DFT results

cubic AlRhRuTi (F$\bar{4}$3m) by LDA => Hill-averaged Poisson ratio 0.268, polycrystalline longitudinal sound velocity 6.968 km s⁻¹, polycrystalline transverse sound velocity 3.925 km s⁻¹, Debye temperature (elastic) 547.3 K
zinc-blende OSr by optB88-vdW (remark: doubtful) => Hill-averaged Poisson ratio 0.416, polycrystalline longitudinal sound velocity 4.612 km s⁻¹; vs experiment: OSr (Fm-3m): Poisson's ratio 0.235 (isotropic average of measured elastic constants); OSr (phase not stated): longitudinal speed of sound 5.899 km/s (80 K, Hill average of single-crystal elastic constants)